DFT results

bcc molybdenum by PET-MAD-S 1.6 (machine-learned potential) => shear modulus (Hill average) 102.1 GPa, Young's modulus (Hill average) 256.1 GPa, elastic constant C11 309.4 GPa, elastic constant C12 106.3 GPa, elastic constant C44 102.4 GPa, Poisson's ratio (Hill average) 0.255 [lab value: shear modulus = 119.64 GPa (polycrystal, 298 K), Young's modulus = 320 GPa (bcc), C11 = 463 GPa (single crystal, 293 K), C12 = 172.4 GPa (single crystal, 298 K, adiabatic), C44 = 110 GPa (bcc), Poisson's ratio = 0.307]
SnBiSbTe$_4$, neutral antisite Bi on the Sb sublattice (Bi$_{Sb}$) in a sheet, 28-site supercell by DFT-PBEsol => electron affinity 4.41 eV
PbSnO$_2$ (space group P4mm, tetragonal), 2D sheet, N = 2 layers by PBE0@PBE (remark: doubtful) => electron affinity 3.59 eV
SrCaPt$_2$Cd (space group Imm2, orthorhombic) by SevenNet-0 (machine-learned potential) (remark: without LO-TO splitting) => highest zone-center phonon 161 cm-1
Al$_2$Cu (space group C2/m, monoclinic), (100)-oriented surface, 20.1 Å thick by PBEsol+D3 (remark: doubtful: it includes the strain energy of another functional's geometry) => surface energy 1.37 J/m2
ordered In$_{0.75}$Al$_{0.25}$P (space group Cm, monoclinic) by PBE+D4 => electron effective mass 0.09 m_e
Sc$_2$In (space group P6$_3$/mmc, hexagonal), (10-10)-oriented surface, 8.6 Å thick by DFT-PBEsol => density of states within about 0.2 eV of the Fermi level 0.972 states/eV per atom
cesium lithium chromate (space group F-43m, cubic), (110)-oriented surface, 5.8 Å thick by DFT-PBE (remark: doubtful) => mean distance to the nearest neighbour 1.881 Å, distance between the film's outermost nuclei 3.812 Å, shortest distance between two atoms 1.645 Å
ordered AlP$_{0.2}$As$_{0.8}$ (space group Imm2, orthorhombic) by DFT-PBE => lattice constant a 4.023 Å, lattice constant b 20.11 Å, lattice constant c 5.681 Å, density 3.365 g/cm³, mean distance to the nearest neighbour 2.444 Å, shortest distance between two atoms 2.394 Å
Ti$_2$CN (space group R-3m, rhombohedral), (11-20)-oriented surface, 6.0 Å thick by DFT (LDA) => work function 4.05 eV
alpha-gallium oxide by DFT-r2SCAN => volume 9.7 Å³/atom [lab value: Ga2O3 (C2/m): volume = 10.44 Å³/atom (273 K, diffraction)]
ordered Hg$_{0.8}$Zn$_{0.2}$S (space group R3m, rhombohedral), (11-20)-oriented surface, 6.2 Å thick by DFT-PBE => electron affinity 4.64 eV
ordered Zn$_{0.5}$Hg$_{0.5}$Te (space group R3m, rhombohedral), (11-20)-oriented surface, 9.0 Å thick by DFT-PBE => surface energy 0.13 J/m2
In$_6$Al$_{11}$GaN$_{18}$ (space group P31m, trigonal) by HSE06@PBE => calculated widest gap near the Fermi level 1.585 eV, calculated gap between filled and empty levels 1.585 eV
GaAl$_2$P$_2$N (space group Imm2, orthorhombic), (100)-oriented surface, 7.2 Å thick by DFT (LDA) (remark: doubtful: it includes the strain energy of another functional's geometry) => surface energy 1.07 J/m2
ordered Ta$_{0.5}$Nb$_{0.5}$Al$_3$ (space group C2/m, monoclinic) by DFT-PBE (remark: without LO-TO splitting) => highest zone-center phonon 363 cm-1